Computed values

Formula  Space group  Case  measured  Method  Remark  Result
ordered Ga0.2Al0.8N  Imm2  uniaxial strain ε = +0.5% along [100]  -  r²SCAN  without LO-TO splitting  top optical phonon 803 cm⁻¹
ordered Rb0.5K0.5HCl2  I422  -  -  r²SCAN  -  mean electron mass 0.43 electron masses
RuIr2CuAl4  P4mm  -  -  PET-OMat-S (machine-learned potential)  -  bulk modulus 187 GPa
In4Bi  P-3m1  -  -  PET-OMat-S (machine-learned potential)  without LO-TO splitting  top optical phonon 97 cm⁻¹
Tl3FBr2  Immm  -  -  LDA (VWN)  -  hole mass (harmonic mean over directions) 0.512 m_e
Y3Ru2Au  P4/mmm  uniaxial strain ε = +1.5% along [100]  -  PET-OMAD-S (machine-learned potential)  -  volume 20.2 Å³ per atom
Ca2IrAgC  P4/mmm  -  -  HSE06  -  bulk modulus 79 GPa
Ba2CuAuO4  P4/mmm  ε_biax = -2% in the (100) plane  -  SevenNet-0 (machine-learned potential)  -  volume 17.5 Å³ per atom
SrYGa4  I-4m2  -  -  OFR2  -  volume 22.1 Å³ per atom
HfPt2Zn  P4/mmm  -  -  PBEsol  -  lowest optical phonon at the zone centre (negative if imaginary) 60.56 cm⁻¹
ordered Cd0.25Zn0.75Se0.25Te0.75  Amm2  ε_biax = +0.5% in the (010) plane  -  PBEsol  without LO-TO splitting  top optical phonon 195 cm⁻¹
B2 MgTl  Pm-3m  -  -  PET-OMAD-S (machine-learned potential)  -  bulk modulus 38 GPa
LaCdGa2Al  I-4m2  -  -  PBEsol  -  resistivity at 300 K 29.5 μΩ cm
ordered CuGa0.5Al1.5  P-4m2  -  -  WC  -  volume 15.7 Å³ per atom
Ta2PtPd  Amm2  cell parameters taken from Zr2PtPd  -  PBEsol  -  density of states within about 0.2 eV of the Fermi level 1.157 states/eV per atom; mean Fermi velocity 2.412 10⁵ m/s; Drude plasma energy (mean over directions) 3.635 eV; resistivity times mean free path, ρλ (mean over directions) 11.68 10⁻¹⁶ Ω m²
KHBr2  I4/mcm  -  -  SevenNet-0 (machine-learned potential)  -  energy of formation -1.11 eV per atom
GaAlNP  Pmc21  -  -  PET-MAD-S 1.6 (machine-learned potential)  -  lowest optical phonon at the zone centre (negative if imaginary) 110.7 cm⁻¹
shcherbinaite (V2O5)  -  ε_biax = -1.5% in the (100) plane  unstrained V2O5 (layered V2O5 (PDF 41-1426), Pmmn): highest zone-centre phonon = 996 cm⁻¹ (powder, operando Raman spectroscopy)  r²SCAN  without LO-TO splitting  top optical phonon 1053 cm⁻¹
ordered CsZnAs0.5Sb0.5  P-6m2  -  -  PBE0  -  theoretical band gap 1.02 eV
Mn2CoSn  F-43m  -1% biaxial strain in the (111) plane  -  WC  -  density of states within about 0.2 eV of the Fermi level 1.360 states/eV per atom; mean Fermi velocity 2.073 10⁵ m/s
Ag2Cu3In  P-62m  -  -  PET-MAD-S 1.6 (machine-learned potential)  -  lowest optical phonon at the zone centre (negative if imaginary) 69.27 cm⁻¹
WTaGeSi3  Cm  -  -  PBEsol  -  volume 14.2 Å³ per atom
Mg3Cd3S5Se  P3m1  -  -  PET-OMAD-S (machine-learned potential)  -  volume 24.2 Å³ per atom
Ba2AuAs  Fm-3m  -  -  PBEsol  -  volume 30.1 Å³ per atom
In2BP3  Imm2  -  -  MACE-MPA-0+D3(BJ) (machine-learned potential)  without LO-TO splitting  top optical phonon 563 cm⁻¹
Be2Zn3S4Se  I-4m2  shear strain of +2.4% between the [100] and [001] directions  -  r2SCAN+D3(BJ)-ATM  -  theoretical band gap 3.31 eV
ordered Mg0.5Zn0.5O  P63mc  at 6 gigapascals  Mg0.5Zn0.5O (alloy, P63mc): band gap = 4.5 eV (film)  GLLB-SC  -  theoretical smallest direct gap 4.016 eV
NaRuF6  R-3  -  -  r²SCAN  -  largest spin moment on one atom 1.842 μB
ZnTl2SiP4  I-42m  -  -  mTASK  -  mean electron mass 0.15 electron masses
Cs2SrMnI2Br4  I4/mmm  -  -  M06-SX  -  net moment 0.50 μB per atom
La3YGePTe2  Pm  -  -  r²SCAN  -  volume 30.6 Å³ per atom
MgHfZn  P4/nmm  -  -  PBEsol  -  volume 18.8 Å³ per atom